First-principles data

PBEsol run on Ti2HfGeO8 [C2/m, #12] finished: bulk modulus K = 226 GPa
r²SCAN+rVV10 run on WScN3 [Ama2, #40] finished: calculated direct gap E_g,dir = 2.015 eV
HSE06 run on La2P [Pnnm, #58] finished: formation energy from the elements = -1.11 eV/atom
HSE06+BSE run on delafossite CuAlO2 [R-3m], +3% biaxial strain in the (10-10) plane, other dimensions held finished: optical gap (lowest bright exciton) = 3.526 eV, refractive index at λ = 589 nm from the Bethe–Salpeter equation = 2.462
r2SCAN run on ordered Mg0.5Zn0.5Rh [Fm-3m, #225], using the MgRh2Si cell parameters finished: electron-phonon coupling constant λ = 0.220, electronic mean free path ℓ at 300 K = 15.81 nm
LDA run on InAu2Sb [R-3m], +0.8% uniaxial strain along [1-100] (remark: doubtful: it relaxed to a cell whose proportions differ from the given one's by over 8%) finished: DOS within ~0.2 eV of E_F = 0.395 states/eV per atom, average Fermi velocity = 11.32 10⁵ m/s, strain energy = 0.146 meV atom⁻¹, longitudinal stress in uniaxial tension (+) or compression (−) = 0.194 GPa
HISS run on HfAgZnIn [P4mm] finished: calculated band gap E_g = 0.00 eV
HSE06 run on Mg3RbCs2H9 [R-3m, #166] finished: average volume per atom = 16.2 A^3/atom
vdW-DF-C09 run on Mg2BaH6 [P4/mmm, #123] finished: formation energy from the elements = -0.45 eV/atom
AM05 run on Hf6C [P-31m] finished: DOS within ~0.4 eV of E_F = 0.832 states/eV per atom
MACE-MPA-0 (machine-learned potential) run on Tl6AsPO8 [P3] finished: average volume per atom = 23.4 A^3/atom
PBEsol run on KRb3Ag4Se4 [I4mm] finished: average volume per atom = 26.6 A^3/atom
HSE06 run on ZnO [F-43m], -2.4% uniaxial strain along [110], other dimensions held finished: calculated direct gap E_g,dir = 2.392 eV, strain energy = 4.932 meV atom⁻¹, longitudinal stress in uniaxial tension (+) or compression (−) = -5.565 GPa; vs expt.: unstrained ZnO (zinc blende, F-43m): band gap 3.27 eV
MACE-MPA-0 (machine-learned potential) run on Ag2CuSiTe4 [I-42m] finished: VRH shear modulus G = 12.11 GPa, E_VRH = 33.02 GPa, elastic modulus C11 = 48.40 GPa, elastic modulus C12 = 33.21 GPa, elastic modulus C13 = 36.54 GPa, elastic modulus C33 = 55.95 GPa
HSE06 run on Ca3AlN3 [P4/mmm], +2% uniaxial strain along [001] finished: lowest Γ-point phonon frequency excluding acoustic modes (imaginary reported as negative) = 112.8 cm⁻¹
PBEsol run on InCuSe2 [R-3m], on the lattice of YCuSe2 (remark: without LO-TO splitting) finished: ω_max(Γ) = 290 cm⁻¹; vs expt.: unstrained InCuSe2 (I-42d): highest zone-centre phonon 212 cm⁻¹ (unpolarised far-infrared reflectivity)